Q: What does DFT-LDA give for B3 AlSb (uniaxial strain ε = -2% along [111])?
A: The computed minimum vertical band gap is 1.441 eV.
Experimentally, unstrained AlSb (F-43m) has a smallest direct gap of 2.39 eV (extrapolated to 0 K).

Q: What does hybrid DFT (HSE06) give for Sr2Sn4Sb3As (Cm)?
A: The computed minimum vertical band gap is 0.380 eV.